Simulation summary

[DFT-LDA] Bi2S3, sheet: theoretical band gap = 1.0 eV
[DFT (PBEsol)] cubic Ti3Sb (remark: doubtful: it includes the strain energy of another functional's geometry): E_f = -0.4 eV/atom
[DFT (PBE)] δ-WN [P-6m2, no. 187], at a pressure of 16 GPa: relative volume variation = -3.852 %
[PBEsol+U] ordered Cd0.5Zn0.5Te [P3m1, no. 156] (remark: without LO-TO splitting): highest Γ-point phonon frequency = 176 cm⁻¹
[MACE-MPA-0 (machine-learned potential)] LiAgO [F-43m, no. 216]: second-order elastic constant C11 = 124.3 GPa, second-order elastic constant C12 = 47.31 GPa, second-order elastic constant C44 = -155.3 GPa
[PET-OMAD-S (machine-learned potential)] CdTl2SnSb4 [Cm, no. 8]: E_f = 0.1 eV/atom
[SCAN] Mg4PbSiO8 [F-43m, no. 216] (remark: doubtful): hole effective mass m_h* harmonically averaged over directions = 1.998 m₀
[PBE+U] Zn4InCrO7 [P63/mmc]: E_f = -1.9 eV/atom
[CHGNet 0.3.0 (machine-learned potential)] Na2MnFeF6 [C2/m, no. 12] (remark: not the ground state): G_VRH = 15.01 GPa, Young's modulus (Voigt–Reuss–Hill average) = 40.44 GPa, Voigt-Reuss-Hill Poisson ratio ν_VRH = 0.347, longitudinal acoustic velocity (polycrystalline average) = 4.249 km s⁻¹, transverse acoustic velocity v_T in polycrystalline form = 2.055 km s⁻¹, Debye temperature from elastic constants = 295.1 K
[DFT-LDA] cubic K3Sb, at a pressure of 1 GPa: theoretical minimum direct energy gap = 1.208 eV [experimental value: K3Sb (cubic, Fm-3m): band gap 1.4 eV (p-type)]
[DFT (PBE)] WS2, sheet, +1% biaxial strain in its plane: E_vac − E_VBM = 5.7 eV
[PBE+D3(BJ)] ordered Hf0.25Zr0.75Se2 [P-3m1, no. 164], +1.5% biaxial strain parallel to (0001), zero out-of-plane strain: nearest-neighbor distance averaged over all atoms = 2.686 Å, minimum first-shell coordination distance d_min of Hf = 2.679 Å, longest center-to-vertex distance in the Hf coordination polyhedron = 2.679 Å
[DFT (r2SCAN)] Cu2AuSn [Fm-3m, no. 225]: density ρ = 11.69 g/cm^3
[DFT (PBEsol)] LaLuO3 [C2/m, no. 12], +1% uniaxial deformation along [100] (remark: doubtful): hole effective mass m_h* harmonically averaged over directions = 2.071 m₀
[DFT (PBE)] ordered Rb0.5Li0.5Au [P4/mmm, no. 123], at a pressure of 2 GPa: atomic volume = 23 Å^3/atom
[DFT (PBEsol)] MgZn3Se4 [P3m1] (remark: doubtful: it includes the strain energy of another functional's geometry): E_f = -0.8 eV/atom
[PET-MAD-S 1.6 (machine-learned potential)] TiTa2NbC4 [C2/m, no. 12]: bulk modulus B_0 = 245 GPa
[PET-OMat-S (machine-learned potential)] TiTaGeSi3 [C222, no. 21]: atomic volume = 15 Å^3/atom
[DFT (PBEsol)] In2GaAlAs4 [P-4m2, no. 115]: minimum optical phonon frequency ω_min at the Γ point (imaginary modes negative) = 48.85 cm⁻¹
[PET-OMat-S (machine-learned potential)] BaSrTi2O6 [Amm2, no. 38]: atomic volume = 13 Å^3/atom
[MACE-MPA-0 (machine-learned potential)] NaLiBi2O6 [R3]: G_VRH = 49.55 GPa, Young's modulus (Voigt–Reuss–Hill average) = 125.0 GPa, second-order elastic constant C11 = 149.1 GPa, second-order elastic constant C12 = 53.06 GPa, second-order elastic constant C13 = 58.70 GPa, second-order elastic constant C33 = 146.2 GPa
[DFT (r2SCAN)] AlSb, -3.6% biaxial strain parallel to (001), zero out-of-plane strain: minimum optical phonon frequency ω_min at the Γ point (imaginary modes negative) = 340.2 cm⁻¹
[DFT (PBEsol)] Li2CuSn [F-43m], on the lattice of Li2AuSn: mean density of states in a window of roughly ±0.2 eV centred on E_F = 0.281 states/eV per atom, average v_F = 9.455 10⁵ m/s
[PET-MAD-S 1.6 (machine-learned potential)] AgGaTe2 [I4/mcm]: E_f = 0.1 eV/atom [experimental value: AgGaTe2 (I-42d): formation enthalpy -140.2 kJ/mol]
[DFT-LDA] Nb2AlC MAX phase, at a pressure of 12 GPa: minimum optical phonon frequency ω_min at the Γ point (imaginary modes negative) = 90.95 cm⁻¹
[DFT (PBEsol)] In4TeSeS2 [Pm, no. 6], (001)-plane biaxial strain: -1.5%: length of lattice vector a = 4.532 Å, b = 4.050 Å, unit-cell parameter c = 11.06 Å, density ρ = 5.973 g/cm^3, nearest-neighbor distance averaged over all atoms = 2.605 Å, minimum first-shell coordination distance d_min of Te = 2.821 Å
[PBE0] rutile SnO2 [P42/mnm]: theoretical minimum direct energy gap = 3.414 eV [experimental value: band gap 3.8 eV (rutile, powder, UV-vis-NIR diffuse reflectance)]
[DFT (PBE)] LaYNb2O8 [C2], +4.5% shear strain between [100] and [010]: m_e* = 1.37 m₀
[MACE-MPA-0 (machine-learned potential)] gamma-CuBr [F-43m]: atomic volume = 24 Å^3/atom [experimental value: volume 23.03 Å³/atom (diffraction)]
[DFT-LDA] C, free-standing 2D crystal: average in-plane Young's modulus of the sheet = 337.7 N/m
[DFT (r2SCAN)] AgSrLaTeO6 [F-43m]: atomic volume = 14 Å^3/atom
[PET-OMat-S (machine-learned potential)] CrS2 [Fd-3m]: atomic volume = 18 Å^3/atom